| Crystal | Symmetry | Case | observed | Functional | Remark | Result |
|---|---|---|---|---|---|---|
| Cu2Se5Sr2Zr | C2/m, no. 12 | neutral Se_i, supercell of 30 atoms | - | r2SCAN50 | - | calculated maximum bandgap in the neighbourhood of the Fermi energy 3.418 eV; calculated gap between the highest occupied and lowest unoccupied levels 3.418 eV |
| ReO3-type scandium(III) fluoride | - | Sn_Sc, substituted fraction x = 1/8 | - | HSE | - | calculated maximum bandgap in the neighbourhood of the Fermi energy 4.741 eV; calculated gap between the highest occupied and lowest unoccupied levels 0.949 eV; total magnetization of the cell 1 μB; largest on-site spin moment 0.293 μB |
| AgBi2Se3Cl | P21/m | S substituting for Cl, 1 in 4 | - | r2SCAN+rVV10 | - | calculated maximum bandgap in the neighbourhood of the Fermi energy 0.836 eV; calculated gap between the highest occupied and lowest unoccupied levels 0.000 eV |
| Al2Fe3Si3 | P-1, no. 2 | Sn_Si (11-fold site), 8.33% Sn doping | undoped Al2Fe3Si3 (P-1): band gap 0.18 eV (polycrystal, Arrhenius plot of resistivity) | DD-r2SCANH | - | calculated maximum bandgap in the neighbourhood of the Fermi energy 0.575 eV; calculated gap between the highest occupied and lowest unoccupied levels 0.575 eV |
| Ag2GeS3 | Cmc2_1, no. 36 | - | band gap 1.98 eV (optical absorption edge) | HSE | - | calculated maximum bandgap in the neighbourhood of the Fermi energy 1.702 eV; calculated gap between the highest occupied and lowest unoccupied levels 1.702 eV |
| NaGaGeS4 | I-4 | - | - | HSE | - | calculated maximum bandgap in the neighbourhood of the Fermi energy 3.984 eV; calculated gap between the highest occupied and lowest unoccupied levels 3.984 eV |
| Hf3ZrS7Se | P3m1 | I substituting for S (site 1 of 7), 1 in 28 | - | HSE06+D3(BJ) | - | calculated maximum bandgap in the neighbourhood of the Fermi energy 0.703 eV; calculated gap between the highest occupied and lowest unoccupied levels 0.000 eV |
| ordered Ta0.5Nb1.5O5 | P1, no. 1 | - | - | M06-HF | - | calculated maximum bandgap in the neighbourhood of the Fermi energy 10.83 eV; calculated gap between the highest occupied and lowest unoccupied levels 10.83 eV |
| LaLuO8Ta2 | P2, no. 3 | - | - | PBE0 | - | calculated maximum bandgap in the neighbourhood of the Fermi energy 6.341 eV; calculated gap between the highest occupied and lowest unoccupied levels 6.341 eV |
| AgBi2FS3 | P2_1/m, no. 11 | P_S (6-fold site), substituted fraction x = 1/12 | - | HSE | - | calculated maximum bandgap in the neighbourhood of the Fermi energy 0.944 eV; calculated gap between the highest occupied and lowest unoccupied levels 0.000 eV |
| ordered Mg0.2Hg0.2Zn0.6Te | Cm, no. 8 | neutral Mg_Zn (site 2 of 3), supercell of 30 atoms | - | TASK | - | calculated maximum bandgap in the neighbourhood of the Fermi energy 1.467 eV; calculated gap between the highest occupied and lowest unoccupied levels 1.467 eV |
| AlGa2Sb3 | Cm, no. 8 | - | - | HSE | - | calculated maximum bandgap in the neighbourhood of the Fermi energy 1.013 eV; calculated gap between the highest occupied and lowest unoccupied levels 1.013 eV |
| FrNbOBr4 | C2 | neutral Fr vacancy, 35-atom cell | - | RS-DDH | doubtful | calculated maximum bandgap in the neighbourhood of the Fermi energy 1.996 eV |
| ordered In0.875Al0.125P0.5As0.5 | Cmm2, no. 35 | - | - | HISS | - | calculated maximum bandgap in the neighbourhood of the Fermi energy 1.457 eV; calculated gap between the highest occupied and lowest unoccupied levels 1.457 eV |
| bromargyrite (silver monobromide) | - | - | band gap 2.5 eV (powder, UV-vis diffuse reflectance) | GGA-PBEsol | - | calculated maximum bandgap in the neighbourhood of the Fermi energy 0.498 eV; calculated gap between the highest occupied and lowest unoccupied levels 0.498 eV |
| 2H-CuO2Sc | - | - | CuO2Sc (phase not stated): optical gap 3.3 eV | HSE | - | calculated maximum bandgap in the neighbourhood of the Fermi energy 3.691 eV; calculated gap between the highest occupied and lowest unoccupied levels 3.691 eV |